Simulation summary

PBEsol+D3(BJ) gives cubic antiperovskite IK3O a volume of 27.3 A^3/atom. In the lab, it shows a volume of 29.49 Å³/atom (diffraction).

DFT (PBEsol) predicts that Al3InSb4 [P-43m] has a volume of 30.5 A^3/atom.

LAK predicts that CdK4Sb2 [R-3m] has a ΔE_f of -0.54 eV per atom.

LDA+SOC predicts that La3NSc [Pm-3m] has an average DOS within approximately ±0.2 eV of the Fermi level of 1.088 states/eV per atom.

HSE06 hybrid DFT predicts that antifluorite Rb2Se [Fm-3m] has a computed bandgap energy of 2.77 eV.

DFT (PBEsol) gives epsilon-H2Zr [I4/mmm] (5 GPa) a cell parameter a of 3.491 Å, a c lattice constant of 4.250 Å, a calculated density of 5.979 g/cc, an average distance from each atom to its closest neighbor of 2.043 Å, a shortest Zr–neighbor distance in the first coordination shell of 2.043 Å and a longest Zr bond length in the first coordination shell of 2.043 Å. In the lab, H2Zr (I4/mmm) at ambient pressure shows a density of 5.47 g/cm³. In the lab, H2Zr (tetragonal, I4/mmm) at ambient pressure shows a = 3.52, c = 4.45 Å.

DFT (PBEsol) gives BNO4 [I-4] a computed E_g (direct) of 6.580 eV.

DFT (PBEsol) gives CNTiV [P3m1] a ΔE_f of -0.80 eV per atom.

DFT (PBEsol) gives AlInP2 [P-4m2] an incompressibility of 77 GPa.

GW (G0W0@PBEsol) gives antifluorite Li2Se [Fm-3m] ((001) biaxial strain, ε = +1%) a computed E_g (direct) of 4.928 eV.

DFT (PBEsol) gives AlN2Ru [P-4m2] a longitudinal sound velocity v_l (polycrystalline) of 7.339 km s⁻¹, a v_t (polycrystal) of 3.458 km s⁻¹ and a Debye temperature derived from elastic moduli of 524.4 K.

DFT (PBEsol) predicts that CsCl-type AgLi has an average DOS within approximately ±0.2 eV of the Fermi level of 0.292 states/eV per atom, a VRH shear modulus G of 14.83 GPa, a polycrystalline Young's modulus (Hill) of 40.50 GPa, an elastic stiffness c11 of 54.45 GPa, an elastic stiffness c12 of 48.01 GPa and an elastic stiffness c44 of 35.47 GPa.